{"formula": "UAu2Be2", "sg": "Fmmm", "xc": "PBE", "largest atomic moment [μB]": 2.26, "magnetisation [T]": 0.00, "size of the spin polarisation at Fermi level [%]": 0.0, "lead of parallel spins over the best other order [meV per magnetic atom]": -38}
{"formula": "LiH5TeO6", "sg": "P21", "xc": "r2SCAN+rVV10", "formation energy [eV/atom]": -1.24}
{"formula": "NaTi2O4", "sg": "Imma", "xc": "r2SCAN", "remark": "the magnetic order is undecided", "magnetic moment [μB/atom]": 0.10}
{"formula": "Ba2SeF2", "sg": "P-3m1", "xc": "r2SCAN+rVV10", "volume [Å³/atom]": 25.9}
{"formula": "KBaMnFeS4", "sg": "C2", "xc": "r2SCAN", "calculated least direct gap [eV]": 1.28}
{"formula": "RbPdAuCl4", "sg": "P2/c", "xc": "r2SCAN", "volume [Å³/atom]": 30.6}
{"formula": "Sc2Pb", "sg": "P63/mmc", "xc": "r2SCAN", "volume [Å³/atom]": 23.5}
{"formula": "LaCu5Ge3", "sg": "Cmcm", "xc": "r2SCAN", "volume [Å³/atom]": 16.1}
{"formula": "rhombohedral chromium(III) chloride", "sg": "R-3", "xc": "r2SCAN+U", "remark": "the magnetic order is undecided", "largest atomic moment [μB]": 2.75, "magnetisation [T]": 0.37, "lead of parallel spins over the best other order [meV per magnetic atom]": 0.0, "experiment": "ordered moment 2.86 μB (single crystal, for Cr, 5.5 K, single-crystal neutron diffraction), saturation magnetisation 0.39 T (BiI3 type)"}
{"formula": "HfMo4Sb4", "sg": "I4/m", "xc": "r2SCAN", "shear modulus [GPa]": 78, "Young's modulus [GPa]": 193}
{"formula": "magnesium sulfide (MgS)", "sg": "P63/mmc", "xc": "r2SCAN", "formation energy [eV/atom]": -1.63, "experiment": "MgS (Fm-3m): formation enthalpy -346 kJ/mol, or -1.793 eV/atom (298.15 K)"}
{"formula": "KSb4F13", "sg": "I4/m", "xc": "r2SCAN+D3", "formation energy [eV/atom]": -2.54}